Simulation summary

Formula	Space group	Case	Functional	Remark	Result	experimental value
TaRu3Ge2	#123	[001] axis strained uniaxially by +1.6%	DFT-LDA	-	mean density of states in a window of roughly ±0.2 eV centred on E_F 0.602 states/eV per atom	-
TiNbCuAl5	#123	-	PET-OMat-S (machine-learned potential)	without LO-TO splitting	highest-frequency Γ mode without LO–TO splitting 346 cm^-1	-
Cd3Zn2Se2Te3	#160	(0001) plane strained biaxially by -0.75%	DFT (PBEsol)	-	minimum optical phonon frequency ω_min at the Γ point (imaginary modes negative) 23.54 cm^-1	-
CaZnP	C2/m	-	hybrid DFT (HSE06)	-	calculated min. direct gap 1.331 eV	-
Cu2HgGeTe2SSe	Cm	-1.2% uniaxial strain along [001]	DFT (PBEsol)	-	volume 24.3 A^3/atom	-
V2Mn	#139	-	hybrid DFT (HSE06)	-	formation energy 0.24 eV per atom	-
Be3RuTi4	#229	-	DFT (r2SCAN)	doubtful: it includes the strain energy of another functional's geometry	formation energy -0.29 eV per atom	-
W2Ru3Ir3	#38	-	DFT (r2SCAN)	-	calculated band-gap energy 0.00 eV	-
Pb2HgSnSe4	#166	-	DFT (r2SCAN)	doubtful: the gap is so narrow that the bands may be inverted	direction-averaged hole mass m_h (harmonic mean) 0.471 m₀	-
Mn2GeS4	#121	-	PET-OMat-S (machine-learned potential)	doubtful: it relaxed to a cell whose proportions differ from the given one's by over 8%	volume 23.6 A^3/atom	Mn2GeS4 (Pnma): volume = 20.55 Å³/atom (diffraction)
CaZrB4	#191	-	PET-OMat-S (machine-learned potential)	-	minimum optical phonon frequency ω_min at the Γ point (imaginary modes negative) 183.3 cm^-1	-
NiSn2	#166	lattice parameters set to AuSn2 values	hybrid DFT (HSE06)	-	mean density of states in a window of roughly ±0.2 eV centred on E_F 0.427 states/eV per atom	-
Mg4ZnO5	#71	(010) plane strained biaxially by -1%	hybrid DFT (HSE06)	-	calculated min. direct gap 5.561 eV	-
V2MoAl	P42/mmc	-	DFT (PBEsol)	-	cell length a 4.762 Å; c-axis length 4.920 Å; ρ 6.692 g/cm³; average distance from each atom to its closest neighbor 2.449 Å	-
Cu3BiSe4	#121	-	SevenNet-0 (machine-learned potential)	-	formation energy -0.19 eV per atom	-
Ti2CoRuPt2Al2	#21	-	HISS	-	net spin moment 0.26 Bohr magnetons per atom	-
Ge3Si	Pmma	+3% biaxial strain in the (010) plane	rVV10	without LO-TO splitting	highest-frequency Γ mode without LO–TO splitting 357 cm^-1	-
Lu5In	#123	lattice parameters set to Y5In values	HISS	-	mean density of states in a window of roughly ±0.2 eV centred on E_F 1.145 states/eV per atom	-
TaMo5	Cmmm	at 15 GPa	PET-OMat-S (machine-learned potential)	-	minimum optical phonon frequency ω_min at the Γ point (imaginary modes negative) 168.3 cm^-1	-
BaInSiH	#156	-	RPA@r2SCAN	-	formation energy -0.41 eV per atom	-
HgZn3SeTe3	Amm2	-	r2SCAN+D4	-	calculated band-gap energy 0.49 eV	-
tetragonal CHN	-	external pressure of 4.5 GPa	DFT-LDA	-	volume 8.7 A^3/atom	-
Co2C	Pnnm	-0.75% biaxial strain in the (001) plane	DFT (r2SCAN)	-	calculated band-gap energy 0.00 eV	-
chalcopyrite cadmium tin arsenide	-	[110] axis strained uniaxially by +3%	PET-OMAD-S+D3(BJ) (machine-learned potential)	-	minimum optical phonon frequency ω_min at the Γ point (imaginary modes negative) 38.66 cm^-1	-